According to HSE06+D3(BJ)-ATM, monoclinic ordered Hf$_{0.25}$Ti$_{0.75}$O$_{2}$ (C2/m) has a calculated smallest valence-to-conduction band gap at the same k-point of 3.439 eV. As measured, unstrained ZrO2 (P21/c) has a volume of 11.73 Å³/atom (298 K, diffraction). At the rigid-ion Morse (force field) level, monoclinic ZrO$_{2}$ (under uniaxial strain of +1% in the [010] direction) shows a volume of 12 Å3/atom. According to SevenNet-0 (machine-learned potential), rhombohedral Cd$_{2}$Mg$_{2}$ZnTe$_{5}$ (R3m) (remark: without LO-TO splitting) has an ω$_{max}$(Γ) of 253 cm⁻¹. In experiments on unstrained Bi2Te3 (R-3m), the volume is 33.95 Å³/atom (diffraction). According to GFN1-xTB (tight binding), Bi2Te3 (R-3m) (+0.75% biaxial strain in the (0001) plane) has a volume of 30 Å3/atom. According to PW91, tetragonal LaAuAl$_{3}$ (I4mm) (P = 1.5 GPa) has a DOS within ~0.2 eV of E$_{F}$ of 0.254 states/eV per atom. According to DFT (r2SCAN), rhombohedral TaWCSi (R3m) (biaxially strained by +1% in the (0001) plane) has a calculated energy band gap of 0.0 eV. At the DFT-PBEsol level, cubic RuNiAl$_{2}$ (Fm$\bar{3}$m) shows a ΔE$_{f}$ of -0.7 eV/atom. According to PET-OMAD-S+D3(BJ) (machine-learned potential), monoclinic In$_{2}$Ga$_{4}$P$_{5}$As (Cm) has a volume of 22 Å3/atom. According to DFT-PBEsol, hcp Ru (P63/mmc) (+0.75% biaxial strain in the (0001) plane) has a lowest q = 0 optical phonon frequency ν$_{opt}$ (minus sign if imaginary) of 195.6 cm⁻¹. At the MACE-MPA-0 (machine-learned potential) level, tetragonal ThGa$_{2}$ (I4$_{1}$/amd) (biaxially strained by +1.6% in the (001) plane) shows a lowest q = 0 optical phonon frequency ν$_{opt}$ (minus sign if imaginary) of 54.42 cm⁻¹. According to PBE+D3(BJ), tetragonal CuGaO$_{2}$ (I4mm) (P = 4 GPa) has an average Fermi velocity of 4.007 10⁵ m/s. As measured, Ag3Sb (Pmm2) has a volume of 18.69 Å³/atom (diffraction). At the DFT-PBEsol level, Ag3Sb (Pmm2) shows a volume of 19 Å3/atom. According to SevenNet-0+D3(BJ) (machine-learned potential), Cd4SnSiO8 (F-43m) has a Hill shear modulus of 37.10 GPa, an isotropic Young's modulus in the Voigt–Reuss–Hill (VRH) scheme of 102.0 GPa, an elastic constant C$_{11}$ of 188.3 GPa, an elastic constant C$_{12}$ of 110.0 GPa, an elastic constant C$_{44}$ of 35.82 GPa and a ν$_{VRH}$ of 0.375. At the DFT-PBE level, orthorhombic ZrFe$_{6}$Ga$_{6}$ (Immm) shows a calculated gap between occupied and unoccupied bands at the sampled k-points (may overestimate the band gap, reported as 0 below 0.1 eV) of 0.00 eV. At the vdW-DF-cx level, InN (under uniaxial strain of +3% in the [0001] direction) shows an energy relative to the unstrained structure of 7.267 meV per atom and a uniaxial stress (+ tensile, − compressive) of 4.926 GPa. At the DFT-PBEsol level, a sheet of VSe2 (remark: doubtful) shows a total magnetic moment per atom of 0.1 μB/atom. According to PET-OMAD-S (machine-learned potential), Ga3NPAs (P3m1) has a volume of 18 Å3/atom. At the PET-MAD-S 1.6 (machine-learned potential) level, orthorhombic Si$_{2}$CGe (Pmn2$_{1}$) (biaxially strained by +0.75% in the (001) plane) shows a volume of 15 Å3/atom. At the DFT (r2SCAN) level, tetragonal Cd$_{2}$SO (P4/mmm) shows a density of 6.702 g/cm^3, an average nearest-neighbor distance ⟨d$_{NN}$⟩ of 2.525 Å, an a of 3.659 Å, a unit-cell parameter c of 5.050 Å and an avg. NN distance at the Cd site (6 neighbors) of 2.567 Å. At the DFT (r2SCAN) level, trigonal PbTa$_{4}$C$_{4}$Sn (P3m1) shows a density of 10.91 g/cm^3, an average nearest-neighbor distance ⟨d$_{NN}$⟩ of 2.174 Å, an a of 3.566 Å, a unit-cell parameter c of 15.17 Å and an avg. NN distance at the Pb site (4 neighbors) of 3.036 Å. At the revPBE+D3(BJ) level, trigonal PbGe$_{3}$ (P3m1) shows a DOS within ~0.2 eV of E$_{F}$ of 0.159 states/eV per atom. According to DFT-PBEsol, hexagonal BaAlGe (P$\bar{6}$m2) (+2.25% (0001) biaxial strain, out-of-plane dimension fixed) has a lowest q = 0 optical phonon frequency ν$_{opt}$ (minus sign if imaginary) of 52.39 cm⁻¹. According to rev-vdW-DF2, hexagonal GeZnSSe (P$\bar{6}$m2) has a DOS within ~0.2 eV of E$_{F}$ of 0.276 states/eV per atom. At the DFT-PBEsol level, B20 CoSi (P2$_{1}$3) (under uniaxial strain of +1% in the [001] direction) shows a volume of 11 Å3/atom.